Computed values

Compound, Symmetry, Case, Theory, Remark, Result, experiment
Li8VO6, R-3, "+2.25% biaxial strain in the (0001) plane, other dimensions held", GGA-PBE, "doubtful: the average over energy may be far from the value at the Fermi level itself, and can even change the other way", "near-Fermi-level density of states (DOS, window half-width ≈ 0.4 eV) 0.225 states/eV per atom", -
ordered Sr0.5Ca0.5HfO3, No. 123, -, SevenNet-l3i5+D3(BJ) (machine-learned potential), without LO-TO splitting, highest-frequency Γ mode without LO–TO splitting 848 1/cm, -
HfN, P63/mmc, +0.5% biaxial strain in the (0001) plane, GGA-PBE, doubtful, mean Fermi velocity ⟨v_F⟩ 4.753 10⁵ m/s, -
Cl3CoCs, No. 194, -, PET-OMat-S (machine-learned potential), -, V/N 28.5 Å3/atom, volume 27.09 Å³/atom (diffraction)
N8PbSi5, No. 166, "biaxially strained by +4.5% in the (0001) plane, cell otherwise fixed", r2SCAN meta-GGA, -, lowest zone-center optical phonon frequency (negative if imaginary) 115.9 1/cm, -
BSb, -, isolated sheet, HSE06 hybrid DFT, -, electron affinity 4.15 eV, -
gamma-NOTa, -, biaxially strained by -1.6% in the (001) plane, GGA-PBEsol, -, "hole effective mass m_h* harmonically averaged over directions 0.940 mₑ; strain energy 10.95 meV per atom; average in-plane normal stress (+ tensile, − compressive) -7.968 GPa", -
AsIn3P2, No. 20, -, GGA-PBE, -, V/N 27.3 Å3/atom, -
ordered Ba0.5Ca0.5TiO3, No. 225, biaxially strained by +2% in the (110) plane, GGA-PBEsol, -, V/N 12.3 Å3/atom, -
ordered ZnTe0.5S0.25Se0.25, No. 38, -, HSE06@PBE, -, calculated minimum direct energy gap 1.790 eV, -
AgF4Sb, No. 166, -, optB88-vdW, -, calculated minimum direct energy gap 2.566 eV, -
hexagonal GaInO3, No. 194, biaxially strained by -4.5% in the (11-20) plane, GW (G0W0@PBE), -, calculated minimum direct energy gap 3.776 eV, "unstrained GaInO3 (β-Ga2O3 type, C2/m): band gap 3.3 eV (approximate)"
Al4Cu15, No. 123, biaxially strained by -1% in the (001) plane, r2SCAN meta-GGA, -, unit-cell edge length a 3.587 angstrom; unit cell dimension c 18.05 angstrom; ρ 7.588 g/cm3; nearest-neighbor distance averaged over all atoms 2.505 angstrom; shortest Cu nearest-neighbour distance 2.417 angstrom; longest Cu–X distance (X = first-shell neighbor) 2.586 angstrom, -
InNbO4, No. 65, "biaxially strained by +2% in the (001) plane, cell otherwise fixed", GGA-PBEsol, -, average electron effective mass 0.55 mₑ, -
BrCsI2Sn, No. 123, biaxially strained by +2.4% in the (001) plane, r2SCAN meta-GGA, -, calculated E_g 0.61 eV, unstrained BrCsI2Sn (phase not stated): optical gap 1.37 eV (Tauc plot)
TaTe4W, No. 164, -, rVV10, -, "near-Fermi-level density of states (DOS, window half-width ≈ 0.4 eV) 0.435 states/eV per atom; arithmetic mean of the Voigt and Reuss shear moduli 23.93 GPa; polycrystalline Young's modulus (Hill) 59.64 GPa; elastic tensor component C11 107.9 GPa; elastic tensor component C12 31.32 GPa; elastic tensor component C13 13.51 GPa", -